DFT results

* tetragonal Mn4CsAs3 in P4/mmm: r2SCAN crystallographic density D_x 5.04 g/cm3, ΔE vs. competing phases -67 meV per atom, cohesive energy per atom 3.36 eV per atom
* La4CdZnO6S2 in I-4m2: r2SCAN total magnetic moment per atom 0.00 μB/atom
* monoclinic MoLiCl4 in P2/c: r²SCAN+rVV10 highest magnetic moment on any atom 1.95 Bohr magnetons, saturation magnetic polarisation J_s 0.00 T
* trigonal AlLi3B2C2 in P3m1: r2SCAN crystallographic density D_x 2.02 g/cm3, ΔE vs. competing phases 42 meV per atom, cohesive energy per atom 4.83 eV per atom, density of states at the Fermi level 0.11 per eV per atom
* SrRhSn in P4/nmm: r2SCAN total magnetic moment per atom 0.00 μB/atom
* tetragonal InIr2Nb2Sb in I-42d: PBE crystallographic density D_x 11.06 g/cm3, ΔE vs. competing phases -44 meV per atom, cohesive energy per atom 6.05 eV per atom
* ThNbSCl7 in P-1: r²SCAN+rVV10 atomic volume 27.1 Å³ per atom
* monoclinic GeH2S3 in Cc: r2SCAN ΔH_f -0.28 eV per atom
* tetragonal MgCeF6 in P4_2/m: r2SCAN total magnetic moment per atom 0.00 μB/atom
* cubic MnRb2GeCl6 in Fm-3m, transition: Néel: PBE force theorem, Monte Carlo Néel temperature from the magnetic force theorem 37 K
* orthorhombic NiK2P2 in Pnma: r2SCAN ΔH_f -0.49 eV per atom
* tetragonal HgAg2I4 in I-4: r2SCAN crystallographic density D_x 5.74 g/cm3, ΔE vs. competing phases -4 meV per atom, cohesive energy per atom 1.94 eV per atom [experiment: density = 6.02 g/cm³]
* HfTa4C5 in P63/mmc: PBE ΔH_f -0.65 eV per atom
* orthorhombic WICl2 in Cmcm: r²SCAN+U atomic volume 33.4 Å³ per atom
* MnPdF4 in Pmn21: r²SCAN+U crystallographic density D_x 4.84 g/cm3, ΔE vs. competing phases 15 meV per atom
* ScMoN2 in P63/mmc: r2SCAN atomic volume 10.4 Å³ per atom
* hexagonal TaCaN2 in P6_3/mmc: r2SCAN ΔH_f -1.38 eV per atom [experiment: TaCaN2 (R-3m): formation enthalpy = -643.7 kJ/mol (powder, high-temperature oxide melt drop solution calorimetry)]
* orthorhombic CrLuO3: HSE06 calculated electronic band gap 4.47 eV
* hexagonal PtScP in P6_3mc: PBE atomic volume 17.1 Å³ per atom
* hexagonal NbNaO2 in P6_3/mmc: r2SCAN crystallographic density D_x 5.64 g/cm3, ΔE vs. competing phases -88 meV per atom, cohesive energy per atom 5.76 eV per atom
* tetragonal Nb4KO5F in P4/mmm: r2SCAN total magnetic moment per atom 0.00 μB/atom
* tetragonal NiSr2O2Cl2 in I4/mmm, transition: Néel: r²SCAN+U fit to orders, Monte Carlo Néel temperature from energy mapping 127 K
* hexagonal Co3FeY2 in P6_3/mmc: PBE highest magnetic moment on any atom 2.37 Bohr magnetons, saturation magnetic polarisation J_s 0.61 T, absolute DOS spin polarization at E_F 56 %, FM stabilisation energy against the most favourable competing order 11.9 meV per magnetic atom
* RbSCN in Pmc21: PBEsol total magnetic moment per atom 0.00 μB/atom
* tetragonal PdNiFe2 in I4/mmm: r2SCAN ΔH_f -0.09 eV per atom
* cubic MoCoBa2O6 in Fm-3m: r2SCAN highest magnetic moment on any atom 2.60 Bohr magnetons, saturation magnetic polarisation J_s 0.00 T, FM stabilisation energy against the most favourable competing order -16 meV per magnetic atom [experiment: ordered moment = 2 μB (for Co, 4 K, neutron diffraction)]
* triclinic TiAgCl6 in P-1: r²SCAN+U+rVV10 atomic volume 24.4 Å³ per atom
* cubic ordered NaBr0.25Cl0.75 in Pm-3m: DD-r²SCANH with spin-orbit coupling calculated electronic band gap 8.30 eV
* LiAgVO4 in I212121: r2SCAN crystallographic density D_x 4.72 g/cm3, cohesive energy per atom 4.72 eV per atom
* tetragonal W4TaSb4 in I4/m: r2SCAN crystallographic density D_x 12.94 g/cm3, cohesive energy per atom 5.31 eV per atom, density of states at the Fermi level 0.363 per eV per atom
* monoclinic Si9C6N4 in Cm: PBE ΔH_f -0.48 eV per atom
* orthorhombic LaOS in Cmce: PBE ΔH_f -2.64 eV per atom